Compound  Symmetry  System  observed  Theory  Remark  Result
HZO  #4  (100) biaxial strain, ε = +1.6%  -  DFT (PBE)  -  reciprocal of the direction-averaged inverse hole effective mass 3.528 m₀; energy difference ΔE with respect to the unstrained lattice 6.637 meV per atom; average in-plane stress (σxx + σyy)/2 (tensile > 0) 5.757 GPa
NiRhAsBi  #156  -  -  PET-OMat-S (machine-learned potential)  -  lowest optical phonon frequency at Γ (imaginary shown as negative) 91.83 cm^-1
rock-salt tungsten mononitride  -  -  WN (P-6m2): volume 10.23 Å³/atom (diffraction)  DFT (PBE)  -  V/N 10.3 Å³ per atom
ZnBi₂Te₄  -  ultrathin sheet  -  GLLB-SC  -  me* 0.24 m₀
MnFe₄O₇  #15  -  -  PBE+U  -  lattice parameter a 13.38 Å; unit-cell parameter b 9.363 Å; c lattice constant 5.553 Å; lattice angle β of the conventional cell 108.1 deg
lonsdaleite (carbon)  -  -  -  DFT (PBEsol)  -  second-order elastic constant C33 1337 GPa; second-order elastic constant C44 462.4 GPa
Rb2PdC2  P-3m1  +1.5% biaxial strain in the (0001) plane  unstrained Rb2PdC2 (P-3m1): highest zone-centre phonon 1842 cm⁻¹ (powder, Raman)  DFT (PBE)  without LO-TO splitting  maximum zone-center phonon frequency (no LO-TO splitting) 1824 cm^-1
tetragonal lead titanate  #99  (001) biaxial strain, ε = +1.6%  -  DFT (PBEsol)  -  (001) out-of-plane strain -3.449 %
In₃GaN₄  #6  under +1.2% shear between [010] and [100]  -  DFT (LDA)  -  calculated energy band gap 0.00 eV
NaMgBi  #129  -  -  DFT (r2SCAN)  -  second-order elastic constant C33 48.27 GPa; second-order elastic constant C44 12.52 GPa; Poisson's ratio from the Hill-averaged bulk and shear moduli 0.253; polycrystalline longitudinal elastic wave velocity vl 3.101 km/s; vt (polycrystal) 1.784 km/s; Debye temperature from elastic constants 192.3 K
L10 FePd  P4/mmm  spins ferromagnetic  FePd (P4/mmm): ordered moment 3.01 μB (for Fe, extrapolated from room temperature to 0 K, by neutron diffraction)  DFT (PBEsol)  -  DOS within ~0.4 eV of EF 0.734 states/eV per atom; DOS spin polarization near EF -57.72 %; maximum local spin moment 2.857 Bohr magnetons
BeGa₂O₄  #11  +3.6% biaxial strain in (001), no Poisson relaxation  -  GFN1-xTB (tight binding)  -  energy difference ΔE with respect to the unstrained lattice 23.00 meV per atom; average in-plane stress (σxx + σyy)/2 (tensile > 0) 8.053 GPa
Pb2CdSe3  P-3m1  -  -  DFT (PBE)  -  reciprocal of the direction-averaged inverse hole effective mass 0.381 m₀; polycrystalline shear modulus in the Voigt-Reuss-Hill approximation 20.06 GPa; E_VRH 53.21 GPa; second-order elastic constant C11 75.35 GPa; second-order elastic constant C12 39.44 GPa
MnPC  #25  in the RePC lattice  -  DFT (PBEsol)  -  magnetic moment per atom 1.14 μB/atom
In₄AsN₃  #215  uniaxial strain ε = +0.75% along [111]  -  PET-MAD-S 1.6 (machine-learned potential)  without LO-TO splitting  maximum zone-center phonon frequency (no LO-TO splitting) 475 cm^-1
potassium hexabromoosmate  #225  uniaxial strain ε = +2% along [001]  -  DFT (r2SCAN)  -  DOS within ~0.2 eV of EF 0.468 states/eV per atom; DOS spin polarization near EF -100 %; maximum local spin moment 1.514 Bohr magnetons
ZrGeSi₂O₈  #143  -  -  DFT (r2SCAN)  -  V/N 18.7 Å³ per atom
cubic CaVO₃  -  -  -  DFT (LDA)  -  DOS within ~0.2 eV of EF 0.285 states/eV per atom; maximum local spin moment 0.000 Bohr magnetons
CaCuP  #194  -  -  DFT (PBE)  doubtful  DOS within ~0.2 eV of EF 0.071 states/eV per atom
L12 AuCu₃  #221  in the PdCu₃ lattice  -  PW91  without LO-TO splitting  maximum zone-center phonon frequency (no LO-TO splitting) 261 cm^-1
TiTaO₄  #65  (100) biaxial strain, ε = -1%  -  DFT (LDA)  -  magnetic moment per atom 0.00 μB/atom
tin dioxide  #164  -  SnO2 (P42/mnm): volume 11.92 Å³/atom (diffraction)  DFT (LDA)  -  V/N 12.9 Å³ per atom
Ni₄SiPd₃  #6  -  -  PET-OMat-S (machine-learned potential)  -  E_f -0.16 eV atom⁻¹
MnFeAl2  P4/mmm  -1.5% uniaxial strain along [100], other dimensions held  -  DFT (PBEsol)  -  DOS within ~0.2 eV of EF 0.802 states/eV per atom; mean carrier speed at the Fermi energy 2.673 10⁵ m/s; DOS spin polarization near EF -60.52 %; maximum local spin moment 2.065 Bohr magnetons; energy difference ΔE with respect to the unstrained lattice 2.463 meV per atom; tension-positive uniaxial stress -4.080 GPa
GdCo3Ge2  P-62m  -  -  PBE+U  -  V/N 15.0 Å³ per atom
TaNb₂N₃  #12  under 15 GPa  -  DFT (r2SCAN)  -  DOS within ~0.4 eV of EF 0.360 states/eV per atom
InGaP₂  #115  -  Ga0.5In0.5P (alloy, F-43m): band gap 1.9 eV (298 K, direct, random alloy (disordered Ga/In))  HSE06@PBE  -  calculated energy band gap 1.54 eV
Mg₃Hg₂ZnS₆  #156  -  -  DFT (PBE)  without LO-TO splitting  maximum zone-center phonon frequency (no LO-TO splitting) 384 cm^-1
Fe3Co3Pt2  Pmmm  +0.75% uniaxial strain along [100]  -  rSCAN  -  DOS within ~0.2 eV of EF 0.721 states/eV per atom; DOS spin polarization near EF -62.49 %; maximum local spin moment 3.050 Bohr magnetons
MnFe₃PdNi₃  #99  uniaxial strain ε = +1% along [110]  -  DFT (PBE)  -  avg. transverse strain εT -0.358 %
Ga₃Al₃PSb₅  #156  -  -  LAK  -  me* 0.21 m₀
TeMoO6  P4/mmm  -  -  SevenNet-0 (machine-learned potential)  -  polycrystalline shear modulus in the Voigt-Reuss-Hill approximation 106.1 GPa; E_VRH 264.6 GPa; second-order elastic constant C11 476.8 GPa; second-order elastic constant C12 25.80 GPa; second-order elastic constant C13 16.60 GPa; second-order elastic constant C33 495.0 GPa